Computed values

Q: What does DFT-PBEsol give for CdHgZn3Te5 in Cm (Cm order with 67% unlike pairs)?
A: The volume is 30.2 Å³/atom.

Q: What does DFT-PBEsol give for Ga<sub>2</sub>AlP<sub>3</sub> in Cmc2<sub>1</sub>, orthorhombic (+2.4% (100) biaxial strain)?
A: The volume is 20.9 Å³/atom.

Q: What does DFT-PBEsol give for tetragonal strontium titanium oxide in I4/mcm, tetragonal (under uniaxial strain of +1.5% in the [001] direction)?
A: The volume is 11.9 Å³/atom.
Experimentally, unstrained SrTiO3 (I4/mcm) has a volume of 11.84 Å³/atom (diffraction).

Task: estimate the SevenNet-l3i5 (machine-learned potential) result for ordered Mg<sub>0.5</sub>Zn<sub>0.5</sub>S<sub>0.5</sub>Se<sub>0.5</sub> in P3m1, trigonal.
Answer: volume 23.5 Å³/atom

Task: estimate the MACE-MPA-0+D3(BJ) (machine-learned potential) result for HfZrO4 in R-3m.
Answer: volume 11.0 Å³/atom

Q: What does PET-MAD-S 1.6 (machine-learned potential) give for Ga<sub>3</sub>AsSb<sub>2</sub> in Cm, monoclinic (Imm2 configuration)?
A: The volume is 26.7 Å³/atom.

Q: What does rigid-ion Morse (force field) give for alpha-cristobalite silicon dioxide in P4<sub>1</sub>2<sub>1</sub>2, tetragonal?
A: The volume is 13.3 Å³/atom.
Experiment gives SiO2 (P41212) a volume of 14.27 Å³/atom (296 K, diffraction).

Task: estimate the DFT-PBEsol result for Co<sub>3</sub>Sn<sub>2</sub> in R-3m, rhombohedral (+3% (0001) biaxial strain).
Answer: volume 15.3 Å³/atom